Simulation summary

According to r2SCAN+rVV10, NiRe2O8 in P-3m1 (+2% biaxial strain in the (0001) plane) (remark: without LO-TO splitting) has an ω_max(Γ) of 1032 cm^-1. According to r²SCAN, AgAu4In in C2/m (+1.6% [001] uniaxial strain, lateral dimensions fixed) (remark: without LO-TO splitting) has an ω_max(Γ) of 139 cm^-1. At the GGA-PBEsol level, Br4Rb2Se in I4/mmm ((110) plane strained biaxially by +2%, remaining dimensions unchanged) (remark: without LO-TO splitting) shows an ω_max(Γ) of 179 cm^-1. According to r²SCAN, Mg2HfO4 in C2/m (remark: without LO-TO splitting) has an ω_max(Γ) of 735 cm^-1. At the PET-OMAD-S (machine-learned potential) level, TaNb2Mo2Rh in I4mm (at 12 GPa) (remark: without LO-TO splitting) shows an ω_max(Γ) of 272 cm^-1. According to MACE-MPA-0 (machine-learned potential), Ti5Pd in Cmmm (+3% uniaxial strain along [100], other dimensions held) (remark: without LO-TO splitting) has an ω_max(Γ) of 201 cm^-1. According to HSE, AuZn4 in I4/mmm (remark: doubtful: this method may have relaxed the cell to another structure than the given one; without LO-TO splitting) has an ω_max(Γ) of 186 cm^-1. At the r²SCAN level, wurtzite MgTe in P63mc (-2% uniaxial strain along [11-20]) (remark: without LO-TO splitting) shows an ω_max(Γ) of 268 cm^-1. According to LDA, Ag2Cl6CsY in R-3 (remark: without LO-TO splitting) has an ω_max(Γ) of 262 cm^-1. According to SevenNet-l3i5 (machine-learned potential), WZrTi2N4 in Pmm2 (remark: without LO-TO splitting) has an ω_max(Γ) of 676 cm^-1. At the SevenNet-0 (machine-learned potential) level, BrCl5CsSiTl in Imm2 (remark: without LO-TO splitting) shows an ω_max(Γ) of 468 cm^-1. At the PET-MAD-S 1.6 (machine-learned potential) level, cadmium selenide (CdSe) in Fm-3m (+2.4% biaxial strain parallel to (110)) (remark: without LO-TO splitting) shows an ω_max(Γ) of 99 cm^-1. In experiments on unstrained CdSe (phase not stated), the zone-centre TO phonon is 171 cm⁻¹ (77 K, A1, Raman scattering). At the GGA-PBEsol level, Cl6SnZn in R-3 (remark: without LO-TO splitting) shows an ω_max(Γ) of 302 cm^-1. According to r²SCAN, Mo2W in Fmmm (remark: without LO-TO splitting) has an ω_max(Γ) of 241 cm^-1. According to GGA-PBEsol, Hf2BiN in P63/mmc (remark: without LO-TO splitting) has an ω_max(Γ) of 492 cm^-1. At the WC level, wurtzite GeSi (under 2 GPa pressure) (remark: without LO-TO splitting) shows an ω_max(Γ) of 417 cm^-1. Experimentally, Si0.5Ge0.5 (diamond-type random alloy, Fd-3m) has a highest zone-centre phonon of 490 cm⁻¹ (film, 300 K, Raman scattering). At the optB88-vdW level, NNi3Sn in Pm-3m ((111) plane strained biaxially by +3%, remaining dimensions unchanged) (remark: without LO-TO splitting) shows an ω_max(Γ) of 405 cm^-1. According to optPBE-vdW, ZrTiPd in P4/nmm (remark: without LO-TO splitting) has an ω_max(Γ) of 282 cm^-1. At the GGA-PBEsol level, GaIn3S3Te in Pm (+0.5% biaxial strain parallel to (001)) (remark: without LO-TO splitting) shows an ω_max(Γ) of 324 cm^-1. According to GGA-PBEsol, O8SiTi2Zr in Cmmm (remark: without LO-TO splitting) has an ω_max(Γ) of 817 cm^-1. According to r2SCAN+D3(BJ), AlIn3S6 in Cm (under 2 GPa pressure) (remark: without LO-TO splitting) has an ω_max(Γ) of 550 cm^-1. At the GGA-PBEsol level, AgAsLi2S4 in I-42m (remark: without LO-TO splitting) shows an ω_max(Γ) of 403 cm^-1. At the HISS level, MgNScZr2 in P4/mmm (+1.6% biaxial strain parallel to (001)) (remark: without LO-TO splitting) shows an ω_max(Γ) of 541 cm^-1. At the PET-OMAD-S (machine-learned potential) level, Na2PRb in Pmmn (keeping the CsNa2P lattice) (remark: without LO-TO splitting) shows an ω_max(Γ) of 217 cm^-1.